Computed values

formula  space group  lab value  method  remark  ΔEf [eV/atom]
CaMg3As2N6  P1  -  PBEsol  -  -0.60
CaLaSe2  R-3m, No. 166  -  SevenNet-l3i5 (machine-learned potential)  -  -1.98
MoN2V  P312, No. 149  -  HSE06  -  -0.75
stannite-type Cu2Se4SnZn  -  Cu2Se4SnZn (I-4): formation enthalpy -392 kJ/mol (calorimetry of direct synthesis from the elements)  PET-OMAD-S (machine-learned potential)  -  -0.36
ordered MgTe0.25Se0.75  P6_3mc, No. 186  -  WC  doubtful: it includes the strain energy of another functional's geometry  -1.13
GeNbPd  I4/mmm, No. 139  -  HSE06  -  -0.54
AgAl2LiSe4  I-42m, No. 121  -  AM05  doubtful: it includes the strain energy of another functional's geometry  -0.79
Fe5Pb  P-3m1, No. 164  -  PET-OMat-S (machine-learned potential)  -  0.27
Pb3Se6Sn2  C2, No. 5  -  r²SCAN  -  -0.53
Au2InZn3  P-4m2, No. 115  -  MACE-MPA-0 (machine-learned potential)  -  -0.16
Ag2CdGeS2Se2  Fmm2  -  AM05  -  -0.28
LaNiRh  Imma, No. 74  -  PBEsol  -  -0.54
In2Pt2Sn  P-3m1, No. 164  -  GAM  -  -0.37
Au2Pd2Zn  I4/mmm, No. 139  -  optB88-vdW  -  -0.30
AgBa6Pt  Amm2, No. 38  -  r²SCAN  -  -0.30
MoS2Se2W  P-6m2, No. 187  -  HSE06+D3(BJ)  -  -0.88
CsI6Pb2Rb  Pmn2_1, No. 31  -  PBEsol  -  -1.20
Al3CuRu2  P3m1, No. 156  -  PET-MAD-S 1.6 (machine-learned potential)  -  -0.14
Ta3NbMo2  P4/mmm  -  PBEsol  -  -0.13
AuNb7  P4/mmm, No. 123  -  HSE06  -  -0.08
PSZr  P4/nmm, No. 129  -  r²SCAN  -  -1.42
PdPt3V2  Pmm2, No. 25  -  r²SCAN  -  -0.53
BeCu2SiTe4  I-42m, No. 121  -  r2SCAN+rVV10  -  -0.17
GaInSe6Zn3  R3m, No. 160  -  PET-OMAD-S+D3(BJ) (machine-learned potential)  -  -0.50
ReSSe3W  Pmn2_1, No. 31  -  vdW-DF3-opt1  -  -0.46
Ba3Sr3As2PBr3  Cm  -  PBEsol  -  -1.65
BaGe2Pd  R-3m, No. 166  -  AM05  -  -0.66
T′-CuLa2O4  -  -  HSE06  -  -2.67
AlAs4Ca3Ga  C2, No. 5  -  PET-OMat-S (machine-learned potential)  -  -0.90
MoNb2V  F-43m, No. 216  -  PET-OMAD-S (machine-learned potential)  -  -0.02
Cd3MgS2Se2  R-3m, No. 166  -  HSE06  -  -0.84
CuH2K  C2/m, No. 12  -  HSE06  -  -0.18